DFT results

[r2SCAN+SOC] L12 CrPt3: density of states N(E) averaged over approximately EF ± 0.2 eV = 1.196 states/eV per atom, largest local spin magnetic moment μ_spin = 3.214 Bohr magnetons, largest orbital moment magnitude on any atom = 0.151 Bohr magnetons [experimental value: ordered moment = 2.88 μB (for Cr, polarized neutron diffraction)]
[HSE06 hybrid DFT] Rh3Zn2Sb in P-3m1, +2% [11-20] uniaxial strain: density of states N(E) averaged over approximately EF ± 0.2 eV = 0.335 states/eV per atom, strain-induced change in total energy = 3.823 meV per atom, σ_uniaxial (tensile > 0) = 4.243 GPa